* Sb2OS2 [Pnma]: r2SCAN+D4 E_f -0.62 eV atom⁻¹
* SnTe2S6 [P-3], no spin: GGA-PBE V/N 30.1 Å3/atom
* Ti3PbH [Pm-3m]: GGA-PBEsol (remark: the magnetic order is undecided) net magnetic moment μ 0.15 μB/atom
* CoTi₂O₄ [C2/m]: r2SCAN+U highest magnetic moment on any atom 2.46 μ_B, magnetisation μ_0M 0.15 T, energy change from FM to the most stable non-FM ordering -47 meV per magnetic atom
* γ-P3N5 [Imm2]: r²SCAN shear modulus G 129 GPa, Young's modulus E 299 GPa
* alpha-LiGaO2 [R-3m]: HSE theoretical VBM–CBM gap 5.93 eV [observed: LiGaO2 (Pna21): optical gap = 5.6 eV (at an unstated temperature, on a sample made by ion exchange)]
* MnSc2GaO6 [P-6m2], double counting: following, kelvin: 600: PBEsol+DMFT at 600 K, paramagnetic PM-phase electronic gap within DMFT 1.0 eV, largest screened local moment along one axis from paramagnetic DMFT 3.8 μ_B, largest single-axis instantaneous local moment from dynamical mean-field theory 3.92 μ_B
* Ni₆SnSe₂ [I4mm]: r²SCAN E_f -0.20 eV atom⁻¹
* Y₂Os₃Pt [P6₃/mmc], treated as non-magnetic: GGA-PBE shear modulus G 71 GPa, Young's modulus E 191 GPa
* TiTaMoO₆ [P3̄1m], transition: Néel: PBE force theorem, Monte Carlo AFM transition temperature T_N from force-theorem J_ij 335 K
* GdMo6Se8 [R-3]: r²SCAN (remark: the magnetic order is undecided) highest magnetic moment on any atom 6.97 μ_B, magnetisation μ_0M 0.00 T, absolute value of the spin polarization at E_F 0.0 %, energy change from FM to the most stable non-FM ordering -1 meV per magnetic atom
* K₅AuO₂I₂ [Pbam]: GGA-PBE V/N 29.2 Å3/atom [observed: volume = 27.84 Å³/atom (diffraction)]
* YCo3 [Cmcm]: r²SCAN volumetric mass density 7.05 g/cm3, energy relative to competing phases 191 meV atom⁻¹, cohesive energy 4.51 eV atom⁻¹, N(E_F) 0.82 per eV per atom
* Mn₃Sn₂ [Pnma]: r²SCAN volumetric mass density 7.24 g/cm3, energy relative to competing phases -17 meV atom⁻¹, cohesive energy 3.30 eV atom⁻¹, N(E_F) 0.58 per eV per atom
* Li₂Pd₃As₂O₁₂ [P1̄]: r²SCAN volumetric mass density 5.29 g/cm3, energy relative to competing phases 25 meV atom⁻¹, cohesive energy 4.00 eV atom⁻¹
* Na2TlAg3S3 [P21/m]: r2SCAN+rVV10 net magnetic moment μ 0.00 μB/atom
* cadmium indium oxide (CdIn₂O₄) [P4₁22], treated as non-magnetic: r²SCAN volumetric mass density 6.99 g/cm3, cohesive energy 4.09 eV atom⁻¹ [observed: CdIn2O4 (spinel, Fd-3m): density = 6.92 g/cm³ (powder)]
* RbNbWO₆ [Ima2]: r²SCAN E_f -2.61 eV atom⁻¹
* La₂Mn₂O₃S₂ [I4/mmm]: r²SCAN volumetric mass density 5.46 g/cm3, energy relative to competing phases 7 meV atom⁻¹, cohesive energy 5.78 eV atom⁻¹
* TlFeCl₄ [I4₁/a]: r2SCAN+U+rVV10 highest magnetic moment on any atom 3.91 μ_B, magnetisation μ_0M 0.00 T, energy change from FM to the most stable non-FM ordering -5 meV per magnetic atom
* Gd2OsO7 [Cc]: r²SCAN E_f -2.32 eV atom⁻¹
* Zn₃Te₂S [I4̄m2]: r2SCAN+rVV10 net magnetic moment μ 0.00 μB/atom
* Ti₂MnFeCo₄ [P4/mmm]: r²SCAN net magnetic moment μ 1.32 μB/atom
* NiMnO(PO₄) [C2/c]: HSE highest magnetic moment on any atom 3.36 μ_B, magnetisation μ_0M 0.27 T, energy change from FM to the most stable non-FM ordering -9 meV per magnetic atom
* vanadium(IV) fluoride (VF₄) [Cmce]: r2SCAN+U+rVV10 fit to orders, mean field Néel temperature in the mean-field approximation from a fit to the energies of magnetic configurations 64 K
* lithium zinc thiophosphate (LiZnPS₄) [I4̄]: r2SCAN+rVV10 volumetric mass density 2.63 g/cm3, energy relative to competing phases -2 meV atom⁻¹, cohesive energy 3.52 eV atom⁻¹
* LiTaNb [Cmme]: r²SCAN volumetric mass density 8.39 g/cm3, energy relative to competing phases 45 meV atom⁻¹, cohesive energy 5.28 eV atom⁻¹, N(E_F) 0.99 per eV per atom
* AgAlSi₂As₄ [I4̄]: r2SCAN+rVV10 E_f -0.17 eV atom⁻¹
* lepidocrocite (iron(III) oxyhydroxide) [Cmc2₁]: r2SCAN+U+rVV10 theoretical VBM–CBM gap 2.30 eV
* Rb₂NiP₂ [Cmcm]: r2SCAN+rVV10 net magnetic moment μ 0.12 μB/atom
* TlCu₄Br₅ [P3m1]: r2SCAN+rVV10 theoretical VBM–CBM gap 0.82 eV
* Ba₂MgBi₆ [Fm3̄m]: r2SCAN+rVV10 compression modulus 40 GPa